First-principles data

Formula; Space group; System; experimental value; Method; Remark; Result
Zn2SnSe4; P-42m; -; -; HISS; -; "calculated maximum gap around the Fermi energy 1.694 eV; calculated energy separation between the highest filled and lowest empty states 1.694 eV"
Tl2ZrSe3; P21/m; Vac_Se^0 (3-fold site), 24-atom cell; -; HSE06; -; "calculated maximum gap around the Fermi energy 1.192 eV; calculated energy separation between the highest filled and lowest empty states 0.383 eV"
Mg2Cd4SeTe5; Pmm2; Vac_Te^0 (site 4 of 5), 24-atom cell; -; DD-r2SCANH; -; "calculated maximum gap around the Fermi energy 2.171 eV; calculated energy separation between the highest filled and lowest empty states 2.171 eV"
ordered Hg0.25Zn0.75S; P-43m; In_Hg, 1 in 4; -; HSE06; -; "calculated maximum gap around the Fermi energy 2.265 eV; calculated energy separation between the highest filled and lowest empty states 0.000 eV"
K2NaAlP2; Ibam; Hg_Na, 25% Hg; -; HLE16; doubtful; calculated maximum gap around the Fermi energy 1.048 eV
Cs2CaI4; I4/mmm; Br_I (2-fold site), 1 in 20; -; r²SCAN; -; "calculated maximum gap around the Fermi energy 4.215 eV; calculated energy separation between the highest filled and lowest empty states 4.215 eV"
ZnSi3O7; Cc; neutral Zn vacancy, 44-atom cell; -; DD-r2SCANH; doubtful; calculated maximum gap around the Fermi energy 3.278 eV
ordered NaBr0.2I0.8; I4/mmm; S_I (site 2 of 2), 1 in 12; -; GAM; -; "calculated maximum gap around the Fermi energy 2.967 eV; calculated energy separation between the highest filled and lowest empty states 0.431 eV"
Mg2In3GaO8; R-3m; Vac_Ga^0, 56-atom cell; -; PBEsol; -; "calculated maximum gap around the Fermi energy 2.183 eV; calculated energy separation between the highest filled and lowest empty states 0.000 eV"
KCN4HO5; Cc; Vac_N^0 (site 3 of 4), 24-atom cell; -; DD-RSH-CAM; doubtful; calculated maximum gap around the Fermi energy 6.156 eV
ordered Ga0.75Al0.25As; P3m1; -; Ga0.75Al0.25As (alloy, F-43m): band gap 1.81 eV (film, 300 K, direct, reflectivity); OFR2; -; "calculated maximum gap around the Fermi energy 0.780 eV; calculated energy separation between the highest filled and lowest empty states 0.780 eV"
TiO2(B); C2/m; vanadium-on-Ti substitution (5-fold site), 1 in 12; TiO2 (TiO2 (B), C2/m): band gap 3.0 eV (n-type); r2SCAN+rVV10; doubtful; calculated maximum gap around the Fermi energy 2.040 eV
In3P2As; Pmm2; -; -; HSE03; -; "calculated maximum gap around the Fermi energy 0.836 eV; calculated energy separation between the highest filled and lowest empty states 0.836 eV"
Ga2Al2B3As7; I-4m2; S_As (site 1 of 4), 7.14% S; -; HSE06; -; "calculated maximum gap around the Fermi energy 0.330 eV; calculated energy separation between the highest filled and lowest empty states 0.219 eV; net spin magnetic moment per cell 1 μB; largest local spin magnetic moment μ_spin 0.345 μB"
Zn7S3Se4; R3m; P_Se (site 2 of 4), 1 in 12; -; HSE06; doubtful: a missing or small moment may come from starting with too little spin, or none; "calculated maximum gap around the Fermi energy 2.197 eV; net spin magnetic moment per cell 0.000 μB; largest local spin magnetic moment μ_spin 0.000 μB"
BeCdO2; I-42d; -; -; HSE06; -; "calculated maximum gap around the Fermi energy 2.925 eV; calculated energy separation between the highest filled and lowest empty states 2.925 eV"
ordered ZnS0.125Te0.875; R3m; Vac_Te^0 (site 6 of 7), 48-atom cell; -; r²SCAN; doubtful: the cells may differ in a second way, such as a distortion that only some of them made, so their differences needn't come from the stated change; "calculated maximum gap around the Fermi energy 1.155 eV; calculated energy separation between the highest filled and lowest empty states 1.155 eV"
SrCu2B2O6; I4/mcm; Ge_B, 1 in 8; -; HSE06; not the ground state; "calculated maximum gap around the Fermi energy 2.030 eV; calculated energy separation between the highest filled and lowest empty states 2.030 eV; largest local spin magnetic moment μ_spin 0.780 μB"
CoI3; C2/m; -; -; DD-r2SCANH; -; "calculated maximum gap around the Fermi energy 1.575 eV; calculated energy separation between the highest filled and lowest empty states 1.575 eV"
Cd4Sn5GeO16; P-1; Ge_i^0, 26-atom cell; -; optB88-vdW; -; "calculated maximum gap around the Fermi energy 0.644 eV; calculated energy separation between the highest filled and lowest empty states 0.644 eV"
rock-salt MgSe; Fm-3m; Cl substituting for Se, 1 in 27; undoped MgSe (zinc blende, F-43m): band gap 4.05 eV (300 K); LDA; -; "calculated maximum gap around the Fermi energy 1.687 eV; calculated energy separation between the highest filled and lowest empty states 0.000 eV"
Cd4Zn3Te7; R3m; Ag_Cd (site 1 of 4), 1 in 12; -; WC; -; "calculated maximum gap around the Fermi energy 0.390 eV; calculated energy separation between the highest filled and lowest empty states 0.000 eV"
HfGe3Si2N8; R3m; Hf_Ge^0, 28-atom cell; -; HSE06; -; "calculated maximum gap around the Fermi energy 3.064 eV; calculated energy separation between the highest filled and lowest empty states 3.064 eV"
LaScTl2Se4; P2/m; La_Tl^0 (site 1 of 2), 32-atom cell; -; r²SCAN; doubtful: the moment doesn't fit the electron count, so bands are partly filled on this k-mesh; "calculated maximum gap around the Fermi energy 1.259 eV; calculated energy separation between the highest filled and lowest empty states 0.000 eV"
Cd3HgS2Te2; Amm2; Sb_Hg, 1 in 4; -; HSE06; -; "calculated maximum gap around the Fermi energy 1.289 eV; calculated energy separation between the highest filled and lowest empty states 0.000 eV"
trirutile MgTa2O6; -; Si_O (site 1 of 2), 1 in 24; undoped MgTa2O6 (P42/mnm): band gap 4.28 eV (absorption edge in optical transmission); HSE06; -; "calculated maximum gap around the Fermi energy 2.465 eV; calculated energy separation between the highest filled and lowest empty states 1.511 eV"
MgZn5S5Se; Pm; Vac_S^0 (site 3 of 5), 24-atom cell; -; HSE06; -; "calculated maximum gap around the Fermi energy 2.248 eV; calculated energy separation between the highest filled and lowest empty states 2.248 eV"
epsilon-GaSe; -; B_Se (site 1 of 2), 1 in 16; undoped GaSe (layered bulk, P-6m2): band gap 2.1 eV (photoluminescence); N12-SX; -; "calculated maximum gap around the Fermi energy 1.145 eV; calculated energy separation between the highest filled and lowest empty states 0.000 eV; largest local spin magnetic moment μ_spin 0.057 μB"
cubic In2Ge2O7; -; -; In2Ge2O7 (C2/m): band gap 4.43 eV; B3LYP; -; "calculated maximum gap around the Fermi energy 3.136 eV; calculated energy separation between the highest filled and lowest empty states 3.136 eV"
Chevrel-phase Mo3Te4; -; N_Te (3-fold site), 1 in 16; undoped Mo3Te4 (hR15, R-3): band gap 0 eV (a metal, no gap); HSE06; -; "calculated maximum gap around the Fermi energy 0.665 eV; calculated energy separation between the highest filled and lowest empty states 0.000 eV"
In4Al2P3As3; Pmm2; -; -; HSE06; -; "calculated maximum gap around the Fermi energy 1.445 eV; calculated energy separation between the highest filled and lowest empty states 1.445 eV"
BaCa2Ti2H14; I4/mmm; -; -; HSE06; -; "calculated maximum gap around the Fermi energy 2.344 eV; calculated energy separation between the highest filled and lowest empty states 2.344 eV"